Simulation summary

formula  symmetry  case  theory  remark  magnetic moment [μB/atom]  lab value
Al₂CoMnPt₄  R3̄m  at 15 GPa  LDA  -  0.67  -
CoO₂  -  nanosheet, uniaxial strain of +3.2% in the sheet plane, transverse to the shortest primitive vector  LDA  doubtful: the smearing may have much effect on the result  0.31  -
NbO₄Ti  I4̄m2  -  vdW-DF  -  0.11  -
RbCdNiF6  Imma  -  r2SCAN  -  0.00  -
Co₂Fe₂Mn  Fmmm  -  PBEsol  -  1.78  -
AlBi₂O₆Ru  Fm3̄m  -  LDA  doubtful  0.00  -
HfO₈Ti₂V  Pmmm  +2% strain applied along the [001] axis  PBE  -  0.08  -
CoO₆TiY₂  Fm3̄m  -  rev-vdW-DF2+U  -  0.08  -
Ba3Mn4Ge16  I4/mmm  -  PBE  -  0.37  -
CoTi  Pm3̄m  -  optB86b-vdW  -  0.35  -
Mn₃O₈Zn₂  C2/m  -  PBE0  -  0.69  -
CsF₆FeNi  Imma  -  r2SCAN  -  0.00  -
EuSi₃  P4/mmm  -  LDA  -  0.00  -
TiNi  Pm-3m  on the lattice of TiPt  LDA  -  0.00  -
Co₈Fe₃Pd  P2/m  (010) in-plane biaxial strain of +2%  PBEsol  -  1.74  -
Co  Fm-3m  -  r2SCAN  -  1.80  saturation moment per atom = 1.7 μB (fcc, approximate value)
Co₃Fe₂Mn  P4/mmm  -  PBE  doubtful  1.35  -
Al₂O₆TiY  P3̄m1  +6.75% [11̄00]/[0001] shear strain  LDA  -  0.10  -
CoCuNi₂  C2/m  -  PBEsol  -  0.68  -
awaruite (FeNi₃)  -  +1% strain applied along the [001] axis  optB88-vdW  -  1.16  unstrained FeNi3 (Pm-3m): saturation moment per atom = 1.183 μB (magnetic induction)
CdMnO2  R-3m  -2.4% biaxial strain in the (0001) plane  r2SCAN  -  1.25  -
FePS₃  -  nanosheet  PBE+U  -  0.80  -
EuTe  Fm-3m  +2% uniaxial strain along [111]  WC  -  3.50  -
InMn₂O₆Sc  P3̄m1  collinear AFM, moments changing sign from one (0001) plane to the next  optB88-vdW  -  0.00  -